Calculated properties

[PW91] Mg3ZnO4 (space group P-6m2): theoretical direct band gap = 2.715 eV
[GGA-PBEsol] α-quartz SiO₂, (0001) in-plane biaxial strain of +1%: theoretical direct band gap = 5.958 eV [experiment: unstrained SiO2 (P42/mnm): optical gap 8.75 eV (single crystal, 290 K, optical absorption threshold)]
[RPBE] TiBi₂MgO₆ (space group R3, no. 146), (0001) in-plane biaxial strain of +1.6%: theoretical direct band gap = 2.599 eV
[GGA-PBEsol] GeO₂ (space group I4₁/amd, no. 141), lattice parameters set to TiO₂ values: theoretical direct band gap = 1.820 eV [experiment: unstrained GeO2 (rutile, P42/mnm): band gap 4.68 eV (10 K, optical absorption)]
[HSE06@PBE] HfZrO4 (space group P21/m): theoretical direct band gap = 6.383 eV
[r²SCAN] Al₂GaIn₃P₆ (space group P3m1, no. 156), +3.38% [11-20]/[0001] shear strain: theoretical direct band gap = 1.222 eV
[GW (G0W0 from PBEsol)] ZrSiO₄ (space group Cmmm, no. 65): theoretical direct band gap = 3.291 eV
[HSE06@PBE] Ga₂InP₂As (space group P3m1, no. 156), under 6 GPa: theoretical direct band gap = 1.364 eV
[HSE06@PBE] AlLuBi₂O₆ (space group R3, no. 146): theoretical direct band gap = 4.709 eV
[HSE06@PBE] RbAlO2 (space group Fd-3m), +0.8% biaxial strain in the (111) plane: theoretical direct band gap = 4.979 eV
[HSE06@PBE] SnZrBa₂O₆ (space group P4/mmm, no. 123): theoretical direct band gap = 3.969 eV [experiment: BaZr0.5Sn0.5O3 (alloy, Pm-3m): band gap 4.2 eV (UV-vis diffuse reflectance at room temperature)]
[r²SCAN] ordered Al₀.₇₅In₀.₂₅N (space group Pm-3m, no. 221): theoretical direct band gap = 3.998 eV
[GW (G0W0 from PBE)] AlGa₂As₃ (space group I-4m2, no. 119): theoretical direct band gap = 1.711 eV
[PBE+D3(BJ)] Se (space group P3₁21, no. 152): theoretical direct band gap = 0.511 eV [experiment: smallest direct gap 1.95 eV (at an unstated temperature)]
[HSEsol] Mg2GeSiO6 (space group Cc): theoretical direct band gap = 5.511 eV
[revPBE+D3(BJ)] LaOBiS₂, 2D slab, ε_biax = -1.6% in plane: theoretical direct band gap = 0.946 eV
[HSE06@PBE] MoWS₂Se₂ (space group Cm, no. 8), ε = +1.6% along [010], all other strain components zero: theoretical direct band gap = 1.826 eV [experiment: MoWS2Se2 (alloy, P63/mmc): optical gap 1.74 eV (nanostructure, UV-Vis absorbance)]
[GW (G0W0 from PBE)] Al₂Ga₃InP₆ (space group Pm, no. 6), ε = +1.5% along [010], all other strain components zero: theoretical direct band gap = 2.189 eV
[HSE06@PBE] NbTaLu₂O₈ (space group P2, no. 3): theoretical direct band gap = 5.812 eV
[HSE06+D3(BJ)-ATM] AlGaIn₂O₆ (space group P-6m2, no. 187), ε_[11-20] = -1.5%, uniaxial: theoretical direct band gap = 4.144 eV
[PBE0@PBE] ordered AlP₀.₇₅As₀.₂₅ (space group Cm, no. 8), (001) in-plane biaxial strain of +2.4%: theoretical direct band gap = 2.904 eV
[HSE06@PBE] NbHfCaLiO₆ (space group F-43m, no. 216): theoretical direct band gap = 4.463 eV
[HSE06@PBE] ZnCdMg₂O₄ (space group Pm, no. 6), (001) in-plane biaxial strain of +1.6%: theoretical direct band gap = 2.744 eV
[PBE+D3(BJ)] ordered Mg₀.₅Zn₀.₅O (space group I-42d, no. 122): theoretical direct band gap = 2.077 eV [experiment: Mg0.5Zn0.5O (alloy, P63mc): band gap 4.5 eV (film)]
[HSE06@PBE] ordered ZnS₀.₅Te₀.₅ (space group P3m1, no. 156), under 1.5 GPa: theoretical direct band gap = 1.054 eV
[GGA-PBEsol] Hf3Si3N8 (space group Imm2), at 4 GPa: theoretical direct band gap = 2.053 eV
[PBE0@PBE] ordered AlSe₀.₇₅S₀.₂₅ (space group P3m1, no. 156), (0001) in-plane biaxial strain of -1.5%: theoretical direct band gap = 3.805 eV
[GFN1-xTB (tight binding)] GaB₅N₆ (space group P-62m, no. 189), -2.4% biaxial strain in (11-20), no Poisson relaxation (remark: doubtful: it relaxed to a cell whose proportions differ from the given one's by over 8%): theoretical direct band gap = 2.649 eV
[GW (G0W0 from PBEsol)] ordered ZnS₀.₅Se₀.₅ (space group P-4m2, no. 115): theoretical direct band gap = 2.391 eV
[PBE0@PBE] ordered HfS₁.₇₅Se₀.₂₅ (space group P3m1, no. 156): theoretical direct band gap = 3.022 eV
[GGA-PBEsol] quartz-type GaAsO₄: theoretical direct band gap = 3.241 eV
[GW (G0W0 from PBE)] TiGeN₂O (space group Cc, no. 9): theoretical direct band gap = 4.469 eV